Calculated properties

| Compound | Symmetry | experimental value | Method | Cell volume per atom [Å³ per atom] |
|---|---|---|---|---|
| hexagonal Ca1 P4 Rh3 Ru3 | P-6m2 | - | DFT (r2SCAN) | 14 |
| CsNi4S4 | R-3m | - | DFT-PBE | 22 |
| orthorhombic Ac1 In3 Pd2 | Cmcm | - | DFT-PBE | 24 |
| tetragonal B2 Ir2 Os1 | I4/mmm | - | DFT (LDA) | 11 |
| trigonal Ag1 Ge1 Sb2 Te5 | P3m1 | - | r²SCAN+rVV10 | 29 |
| monoclinic Ca2 Ir2 Si1 | C2/c | volume = 20.21 Å³/atom (diffraction) | DFT (r2SCAN) | 20 |
| trigonal Ba2 Ge4 Th3 | P-3m1 | - | DFT (r2SCAN) | 35 |
| trigonal B4 Ga2 Mg2 Nb1 | P-3m1 | - | DFT (r2SCAN) | 12 |
| hexagonal Ba1 Ir2 Th3 | P6/mmm | - | r²SCAN+rVV10 | 31 |
| hexagonal Ge4 Pb1 Rh6 | P-6m2 | - | DFT (r2SCAN) | 16 |
| NaLaVO4 | P4/nmm | - | DFT (r2SCAN) | 13 |
| Li2BaPd2 | I4/mmm | - | DFT (r2SCAN) | 21 |